Calculated properties

1. MgZnTe2 (space group R3m, #160), (11-20) surface plane, 6.6 Å film: r²SCAN theoretical lowest direct band-gap energy E_dir 2.459 eV
2. GaAl3O6 (space group R-3, #148), (11-20) surface plane, 9.7 Å film: PBE0@PBE theoretical lowest direct band-gap energy E_dir 5.694 eV; vs experimental value: GaAl3O6 (alloy, R-3c): band gap 7.88 eV (film, XPS energy-loss onset)
3. ZrO2 (space group Pnma): HSEsol theoretical lowest direct band-gap energy E_dir 5.909 eV; vs experimental value: ZrO2 (monoclinic, P21/c): smallest direct gap 5.3 eV (electron energy loss spectroscopy)
4. SnGeSe2 (space group P21/m, #11), atomically thin sheet, 2 layers: HSE06@PBE theoretical lowest direct band-gap energy E_dir 1.358 eV
5. Cu2GaAlO4 (space group Pnnm, #58), (001) surface plane, 4.4 Å film: HSEsol theoretical lowest direct band-gap energy E_dir 2.275 eV
6. wurtzite ZnS (space group P63mc): HSE06@PBE theoretical lowest direct band-gap energy E_dir 3.229 eV; vs experimental value: band gap 3.91 eV (2H, 2 K, gap at Gamma)
7. Sb2Te3 (antimony(III) telluride) (space group R-3m, #166), atomically thin sheet, 3 layers: HSE06 theoretical lowest direct band-gap energy E_dir 0.439 eV
8. Pb3Se2Te (space group C2/c, #15), (010) surface plane, 13.2 Å film: rev-vdW-DF2 theoretical lowest direct band-gap energy E_dir 0.711 eV
9. TiSnSe4 (space group Imma, #74), (110) surface plane, 5.2 Å film: GGA-PBE theoretical lowest direct band-gap energy E_dir 0.650 eV
10. LiNbO3 (LN) (space group C2/c, #15): HSEsol theoretical lowest direct band-gap energy E_dir 5.194 eV; vs experimental value: LiNbO3 (R3c): smallest direct gap 4.12 eV (optical absorption)
11. CuInPI (space group R3m, #160), (11-20) surface plane, 14.5 Å film: HSE06+D4 theoretical lowest direct band-gap energy E_dir 1.812 eV
12. alpha-PtO2 (space group P-3m1), sheet, 3 layers: WC theoretical lowest direct band-gap energy E_dir 1.914 eV
13. Al5PAs4 (space group Imm2, #44), (100) surface plane, 8.0 Å film: r²SCAN theoretical lowest direct band-gap energy E_dir 1.607 eV
14. LaLuCO (space group R3m, #160), (11-20) surface plane, 3.6 Å film: GGA-PBEsol theoretical lowest direct band-gap energy E_dir 0.396 eV
15. SnO2 (space group P3221), (0001) surface, 6.3 Å film: HSE06 theoretical lowest direct band-gap energy E_dir 2.973 eV; vs experimental value: bulk SnO2 (P42/mnm): band gap 3.6 eV (300 K, optical)
16. rock-salt silver(I) chloride, (001) surface plane, 16.8 Å film: LDA theoretical lowest direct band-gap energy E_dir 2.028 eV; vs experimental value: bulk AgCl (Fm-3m): smallest direct gap 5.15 eV (single crystal, direct transition at zone centre)